Within HSE06, Ba$_{2}$NH in P$\bar{3}$m1 is found to have a calculated direct band gap of 2.411 eV. Within HSE06, NbIrAgAl in F$\bar{4}$3m (remark: doubtful) is found to have a calculated direct band gap of 1.350 eV. Sr$_{3}$P$_{2}$ in P$\bar{3}$m1 was studied in HSE03, where its calculated direct band gap equals 1.657 eV. Within B3LYP+SOC, ordered Zr$_{0.5}$Ti$_{0.5}$Br$_{4}$ in P2 is found to have a calculated direct band gap of 3.385 eV. Sb2S2Se in R-3m (-1.5% biaxial strain in the (0001) plane) was studied in HSE06+D3, where its calculated direct band gap equals 1.031 eV and its mean in-plane stress σ$_{∥}$ (positive = tensile) equals -1.755 GPa. In experiments on Sb2S2Se (alloy, Pnma), the band gap is 1.42 eV (film, optical transmission). Within PBEsol, NaLuS$_{2}$ in R$\bar{3}$m (-3% biaxial strain in the (0001) plane) is found to have a calculated direct band gap of 2.734 eV. Within HSE06, CuAu-ordered CuInS$_{2}$ in P$\bar{4}$m2 is found to have a calculated direct band gap of 1.251 eV and a harmonic mean of the directional hole effective masses of 0.383 m₀. In the lab, CuInS2 (chalcopyrite, I-42d) shows a band gap of 1.53 eV (single crystal, 300 K, spectroscopic ellipsometry). In the lab, CuInS2 (roquesite, I-42d) shows a hole mass of 1.3 m_e (Hall effect). Within DD-r²SCANH, CsRb$_{2}$InBr$_{4}$ in P2/m (+3.6% uniaxial strain along [010]) is found to have a calculated direct band gap of 5.483 eV.